DFT results

| Formula | Symmetry | System | Functional | Remark | Result | experiment |
|---|---|---|---|---|---|---|
| ScRhAg₂ | I4/mmm | - | MS2 | - | formation energy from the elements -0.39 eV/atom | - |
| GeSnO₃ | R3̄ | on the lattice of CdSnO3 | HSE06 hybrid DFT | - | theoretical band gap 1.96 eV | - |
| TiCuAl₆ | Fm3̄m | - | HSE03 | - | theoretical band gap 0.00 eV | - |
| AsAt₃ | R3̄ | - | HSE06+D3 | - | lowest ω_opt(Γ) (< 0 if imaginary) 25.97 1/cm | - |
| RbTlS | P3m1 | - | r2SCAN meta-GGA | - | formation energy from the elements -0.85 eV/atom | - |
| ordered TiPtGe₀.₅Si₀.₅ | R3m | - | PET-OMat-S (machine-learned potential) | - | polycrystalline shear modulus in the Voigt-Reuss-Hill approximation 62.96 GPa; isotropic Young's modulus in the Voigt–Reuss–Hill (VRH) scheme 166.7 GPa; C11 254.1 GPa; C12 117.1 GPa; C13 103.2 GPa; C33 266.8 GPa | - |
| Mg₃SSe₂ | Immm | - | DFT (PBEsol) | - | volume per atom 19.3 Å³/atom | - |
| α-Bi₂SeO₅ | - | +0.8% uniaxial strain along [001] | r2SCAN+D3(BJ) | - | cell parameter a 11.33 angstrom; b-axis length 16.23 angstrom; c-axis lattice parameter 5.524 angstrom; crystallographic density D_x 7.544 g cm⁻³; average nearest-neighbor distance 1.928 angstrom; shortest Bi–neighbor distance in the first coordination shell 2.059 angstrom | Bi2SeO5 (Aem2): a = 11.425, b = 16.244, c = 5.487 Å (293 K, diffraction, on the paper's own axes) |
| HfPtSn₂S₈ | C2/m | - | DD-r2SCANH | - | theoretical band gap 1.70 eV | - |
| ordered Ga₀.₇₅Al₀.₂₅N | I4̄2m | -4.5% uniaxial strain along [001] | GFN1-xTB (tight binding) | - | volume per atom 12.6 Å³/atom | - |
| BaInFeF₆ | P3m1 | - | PBEsol+DMFT | - | highest long-lived on-site d-electron moment in the paramagnetic (PM) phase 4.827 μB; largest instantaneous d-shell magnetic moment 4.843 μB | - |
| BaAgZn₂Ga | Imm2 | - | DFT (PBEsol) | without LO-TO splitting | ω_max(Γ) 177 1/cm | - |
| Ta₄ZrNbC₂N₄ | Cm | - | HSE06 hybrid DFT | - | volume per atom 11.8 Å³/atom | - |
| carbon (C) | R3̄m | +2.4% shear strain between [1-100] and [0001] | r2SCAN+rVV10 | doubtful: the k-mesh, or the interpolation on it, may be too coarse; without LO-TO splitting | ω_max(Γ) 1613 1/cm | unstrained C (diamond, Fd-3m): highest zone-centre phonon = 1332 cm⁻¹ (single crystal, T2g, Raman) |
| NbW | Cmmm | - | DFT (PBEsol) | - | N(E) within ~0.2 eV of E_F 0.612 states/eV per atom; average Fermi velocity 7.636 10⁵ m/s; orientationally averaged unscreened plasma frequency 8.176 eV; direction-averaged ρλ 6.714 10⁻¹⁶ Ω m² | - |
| Sc3Tl2InSe6 | C2/m | - | MS0 | - | volume per atom 26.3 Å³/atom | - |